Calculated properties

* In3Al5PAs7 (space group R3m), neutral Al vacancy (site 5 of 5), 48-atom cell, from the pure elements: HSE (remark: doubtful: it includes the strain energy of another functional's geometry) ΔE$_f$ 4.92 eV
* chalcopyrite silver indium disulfide (space group No. 122), Ir$_{\mathrm{In}}$, 1 out of 8: r2SCAN+rVV10 (remark: doubtful: the moment doesn't fit the electron count, so bands are partly filled on this k-mesh) calculated widest gap in the density of states around E$_F$ 0.200 eV, calculated E$_{gap}$ (HOMO-LUMO) 0.000 eV [experiment: undoped AgInS2 (I-42d): band gap 1.87 eV (300 K)]
* orthorhombic BeCdSe$_2$ (space group No. 33), (100) slab, 13.5 Å slab: HSE electron affinity χ 3.50 eV
* La3Ni8Sn (space group Cm): MVS near-Fermi-level density of states (DOS, window half-width ≈ 0.4 eV) 0.740 states/eV per atom
* δ-lithium aluminium oxide, (110) slab, 8.2 Å slab: r²SCAN VBM depth below vacuum 6.04 eV
* trigonal cobalt(II) fluorosulfate (space group No. 147), neutral S$_{\mathrm{i}}$, 33-atom simulation cell: HSE calculated widest gap in the density of states around E$_F$ 4.485 eV, calculated E$_{gap}$ (HOMO-LUMO) 4.485 eV, total magnetic moment per cell 9 μ_B, largest atomic spin magnetic moment 2.715 μ_B
* tetragonal Al$_4$MnPd$_3$ (space group No. 123), (110) slab, 4.2 Å slab: r2SCAN+SOC (remark: doubtful: it includes the strain energy of another functional's geometry) specific surface energy 1.28 J m-2
* C15 LuRh2 (space group Fd-3m), neutral N interstitial, 24-atom cell: HISS near-Fermi-level density of states (DOS, window half-width ≈ 0.4 eV) 0.528 states/eV per atom
* tetragonal InSn$_3$Te$_4$ (space group No. 123), Ga$_{\mathrm{Sn}}$ (site 1 of 2), 1 out of 12: GGA-PBEsol (remark: doubtful) substitution energy E$_{sub}$ 0.19 eV
* Hf8C3N4 (space group C2/m): r2SCAN+D3(BJ) near-Fermi-level density of states (DOS, window half-width ≈ 0.4 eV) 0.230 states/eV per atom
* cubic AuZn (space group No. 198), (001) slab, 10.0 Å slab: PET-OMat-S (machine-learned potential) specific surface energy 0.67 J m-2
* α-PbO2-type SnO2 (space group Pbcn), Cu substituting for Sn, 1 in 16: GGA-PBEsol (remark: doubtful) calculated widest gap in the density of states around E$_F$ 0.559 eV [experiment: SnO2 (Pbcn): band gap 3.74 eV (film, optical transmission)]
* Mg7In2Ga2 (space group C2/m), Tl substituting for In, 1 in 6: PET-OMAD-S (machine-learned potential) substitution energy E$_{sub}$ 0.15 eV
* tetragonal Ba$_8$La (space group No. 139), neutral V$_{\mathrm{Ba}}$ (next to 11 Ba and 1 La), 27-atom simulation cell: HISS near-Fermi-level density of states (DOS, window half-width ≈ 0.4 eV) 1.534 states/eV per atom
* BeCdGe2As4 (space group I-4): r²SCAN E$_{form}$ -0.16 eV/atom
* rhombohedral STeZn$_2$ (space group No. 160), (11$\bar{2}$0) slab, 4.0 Å slab: r²SCAN VBM depth below vacuum 5.99 eV
* BaIr2Sn2 (space group I4/mmm): PET-MAD-S 1.6 (machine-learned potential) (remark: without LO-TO splitting) highest optical phonon frequency at Γ 200 1/cm
* HfNb2IrO8 (space group Cmmm): HSE near-Fermi-level density of states (DOS, window half-width ≈ 0.4 eV) 0.120 states/eV per atom
* gamma-copper monoiodide (space group No. 216), (110) slab, 10.5 Å slab: r²SCAN specific surface energy 0.14 J m-2
* cubic InMgScZn (space group No. 216), (110) slab, 12.0 Å slab: r²SCAN average nearest-neighbor distance 2.912 Å, slab thickness between the outermost nuclei 10.36 Å, shortest interatomic contact 2.839 Å
* monoclinic Al$_5$CuRh$_6$ (space group No. 12), neutral Cu$_{\mathrm{Rh}}$ (next to 6 Al and 2 Cu), 36-atom simulation cell: GGA-PBEsol near-Fermi-level density of states (DOS, window half-width ≈ 0.4 eV) 0.235 states/eV per atom
* triclinic Ca$_2$Cl$_2$NiO$_{10}$Te$_4$ (space group No. 2): HSE calculated widest gap in the density of states around E$_F$ 4.484 eV, calculated E$_{gap}$ (HOMO-LUMO) 4.484 eV, largest atomic spin magnetic moment 1.719 μ_B
* hexagonal Ga$_4$Zr$_5$ (space group No. 193), Hg$_{\mathrm{Ga}}$ (8-fold site), 1 out of 16: GGA-PBEsol substitution energy E$_{sub}$ 1.03 eV
* rhombohedral Al$_4$Rh$_3$ (space group No. 166), (10$\bar{1}$1) slab, 10.7 Å slab: HISS (remark: doubtful: it includes the strain energy of another functional's geometry) specific surface energy 2.00 J m-2